Computed values

When YPtSi3 (P2/m) is calculated with r2SCAN meta-GGA, the formation enthalpy is -0.82 eV/atom. When HoCo3Ga2 intermetallic (P6/mmm) is calculated with r2SCAN meta-GGA, the formation enthalpy is -0.33 eV/atom. When Fr2CuCrS4 (francium copper chromium sulfide) (Fddd) is calculated with r²SCAN+rVV10, the formation enthalpy is -0.98 eV/atom. We ran r2SCAN meta-GGA on Ti2FeGe2 (titanium iron germanide) (C2/m) and found that its formation enthalpy is -0.47 eV/atom. We ran r2SCAN meta-GGA on Sr3Pt2Ge4 (C2/m) and found that its formation enthalpy is -0.81 eV/atom. When BaLa3Te4 (barium lanthanum telluride) (Cmmm) is calculated with r²SCAN+rVV10, the formation enthalpy is -1.88 eV/atom. We ran r²SCAN+rVV10 on Tl5Te3 (I4/mcm) and found that its formation enthalpy is -0.34 eV/atom. When it is measured, the formation enthalpy is -220 kJ/mol (experimental value quoted from earlier work). We ran r²SCAN+rVV10 on C17H17N3O (P2_1) and found that its formation enthalpy is -0.05 eV/atom. We ran r2SCAN meta-GGA on Y2Pd3Si2 (yttrium palladium silicide) (C2/m) and found that its formation enthalpy is -0.95 eV/atom. We ran r2SCAN meta-GGA on ScRh2PdB (scandium rhodium palladium boride) (P4/mmm) and found that its formation enthalpy is -0.78 eV/atom. We ran r²SCAN+U+rVV10 on NaTl2TiBr6 (sodium thallium titanium bromide) (P-1) and found that its formation enthalpy is -1.31 eV/atom. We ran r²SCAN+rVV10 on C10H12CuN2O8S2 (P2_1/c) and found that its formation enthalpy is -0.50 eV/atom. When CaWN3 (C2/m) is calculated with r2SCAN meta-GGA, the formation enthalpy is -0.80 eV/atom. We ran r2SCAN meta-GGA on Pd5Au intermetallic (Cmmm) and found that its formation enthalpy is -0.03 eV/atom. We ran r²SCAN+rVV10 on CsCaNpCl6 (cesium calcium neptunium chloride) (P-31c) and found that its formation enthalpy is -2.53 eV/atom. We ran r²SCAN+rVV10 on Hg3ZrSe2Cl6 (P2_1/c) and found that its formation enthalpy is -1.28 eV/atom. When NaCr2AmO8 (sodium chromium americium oxide) (I-4m2) is calculated with r2SCAN meta-GGA, the formation enthalpy is -2.27 eV/atom. We ran r2SCAN meta-GGA on K3Sn(HF2)F6 (C2/c) and found that its formation enthalpy is -2.82 eV/atom. We ran r²SCAN+rVV10 on Rb3Tl2US6 (rubidium thallium uranium sulfide) (C2/m) and found that its formation enthalpy is -1.14 eV/atom. We ran r2SCAN meta-GGA on Ca2Ni3AlSi4 (P-4m2) and found that its formation enthalpy is -0.60 eV/atom. When Na2PbVCl6 (sodium lead vanadium chloride) (R3) is calculated with r²SCAN+U+rVV10, the formation enthalpy is -1.69 eV/atom. We ran r2SCAN meta-GGA on Y6Co2Au intermetallic (Immm) and found that its formation enthalpy is -0.25 eV/atom. When MnGeF6 (P21/c) is calculated with r²SCAN+U, the formation enthalpy is -2.82 eV/atom. When BaZnPb (P63/mmc) is calculated with r2SCAN meta-GGA, the formation enthalpy is -0.56 eV/atom.